First-principles data

Formula; Space group; Case; measured; Theory; Remark; Atomic volume [Å³ per atom]
La2CI2; P-3m1, no. 164; -; -; vdW-DF-cx; -; 31.0
FeCo3Ni3; R3m, no. 160; -; -; SevenNet-0 (machine-learned potential); -; 10.5
Bi2Te3; C2/m, no. 12; at 1.5 gigapascals; Bi2Te3 (R-3m) at ambient pressure: volume 33.95 Å³/atom (diffraction); rev-vdW-DF2; -; 32.4
Fe14CoIn; Cmmm, no. 65; -; -; PBEsol; -; 11.5
Sr2FeNbO6; C2/m, no. 12; [010] axis strained uniaxially by -1.2%; -; HSE06; not the ground state; 12.4
Ti2TaMoS8; Pmm2, no. 25; -; -; r2SCAN+rVV10; -; 19.2
RbIrPO6; P312, no. 149; -; -; r2SCAN; -; 14.6
hexagonal La2O2S; -; [1-100] axis strained uniaxially by -2%; unstrained La2O2S (P-3m1): volume 19.70 Å³/atom (diffraction); PBEsol; -; 19.1
HF; Fm-3m, no. 225; at 1.5 gigapascals; -; rev-vdW-DF2; -; 5.2
Ta2N2SO; P-1, no. 2; -; -; PBEsol; -; 12.0
Ti2Co3NiAl10; Amm2, no. 38; [010] axis strained uniaxially by +0.8%; -; EAM (force field); doubtful: it relaxed to a cell whose proportions differ from the given one's by over 8%; 15.4
ordered Hg0.6Cd0.4Te; R-3m, no. 166; -; -; PBEsol; -; 27.2
Ac2HfN2S2; I4/mmm, no. 139; -; -; r2SCAN; -; 20.2
ordered VTe0.75Se1.25; Pm, no. 6; -; -; SevenNet-l3i5 (machine-learned potential); -; 22.7
Fe10CoPd; C2/m, no. 12; [010] axis strained uniaxially by -1%; -; PET-OMat-S (machine-learned potential); -; 12.0
CoAu5; C2/m, no. 12; -; -; EAM (force field); -; 16.0
CBrN; P4/nmm, no. 129; -; -; LDA; -; 20.5
CaPdGe; P21/c; -; -; HSE06; -; 20.7
Zr3TaC4; Pm-3m; -; -; PBEsol; -; 12.2
TaV3Au8; Immm, no. 71; -; -; r2SCAN; -; 17.0
Hf3Ru4N7; C2/m; -; -; PBEsol; -; 10.4
C18H10Te4; P-1, no. 2; -; -; r2SCAN+D4; -; 13.1
AlB7P6As2; P3m1, no. 156; -; -; MACE-MPA-0 (machine-learned potential); -; 13.1
BeCu2PbSe4; I-42m; -; -; PBEsol; -; 21.8
IrWO4; I4_1md, no. 109; -; -; r2SCAN; -; 11.2
bcc W; -; [111] axis strained uniaxially by -1.5%; unstrained W (Im-3m): volume 15.85 Å³/atom (diffraction); WC; -; 15.7
W3Ta2TiAl2; Pm, no. 6; -; -; optPBE-vdW; -; 16.4
Nb4GaC2; R-3m, no. 166; [11-20] axis strained uniaxially by -1%; -; PET-MAD-S 1.6 (machine-learned potential); -; 14.3
FePtNi4; Cmmm, no. 65; +3% (100) biaxial strain; -; PBEsol; -; 11.7
Y4Au2InGa; R-3m, no. 166; -; -; r2SCAN; -; 24.0
Hf4AlC3; P63/mmc; -0.5% biaxial strain in the (11-20) plane; -; MACE-MPA-0 (machine-learned potential); -; 14.5
HfPtIn; P-62m; -; -; MACE-MPA-0 (machine-learned potential); -; 19.3